First-principles data

We ran HSE06 on Al₂GaN₃ (Immm, no. 71) and found that its computed band gap is 4.12 eV. Experiment gives Al2GaN3 (alloy, P63mc) a band gap of 4.87 eV (film, optical transmittance and reflectance).

When a neutral Sc antisite on the Ag site in Mg₂Sc₂Au₂AgZn (P-4m2, no. 115) (cell size N_atoms = 32) is calculated with r2SCAN, the mean outward shift of the defect site's first shell of neighbours is 0.106 Å and the largest shift of a host atom is 0.142 Å.

When Po₂Bi₂Se (R-3m, no. 166) is calculated with r2SCAN+D3(BJ), the computed gap between filled and empty levels is 0.178 eV.

When a two-dimensional structure of WMoSe₂Te₂ (Cm, no. 8) (3-layer stack) is calculated with r2SCAN+D3(BJ) (remark: doubtful), the ionization potential is 4.93 eV.

We ran HSE06 on the (010) surface of BaCaO2 (Pnma) (5.5 Å film) and found that its surface energy is 0.85 J/m².

We ran HSE06 on the Al₂GeTe(110) surface (I-42d, no. 122) (14.8 Å thick film) and found that its electron affinity is 4.20 eV.

We ran PBEsol on substitutional P on the As site (next to 3 Al and 1 In) in In₂Al₂AsSb₃ (Cm, no. 8) (substituted fraction x = 1/6) and found that its substitution energy is 0.10 eV.

When neutral H at an interstitial site in NaSrTa₂O₆ (Cmmm, no. 65) (30-site supercell, all Δμ = 0 relative to the elemental phases) is calculated with PBEsol, the formation energy is 2.28 eV.

When a neutral missing Cu atom in NiCuAl₄ (P-3m1, no. 164) (24-site supercell, all Δμ = 0 relative to the elemental phases) is calculated with PBEsol, the formation energy is 1.00 eV.

We ran MACE-MPA-0 (machine-learned potential) on Ta₆W₅Ru (Immm, no. 71) and found that its lowest optical phonon at the zone centre (negative if imaginary) is 110.4 cm⁻¹.

We ran rev-vdW-DF2 on the (110) surface of Pd3CuIn2 (P4/mmm) (9.2 Å film) and found that its work function is 4.75 eV.

When the La₃Ag₃In(010) surface (P-1, no. 2) (11.2 Å thick film) is calculated with HSE06 (remark: doubtful: it includes the strain energy of another functional's geometry), the surface energy is 0.70 J/m².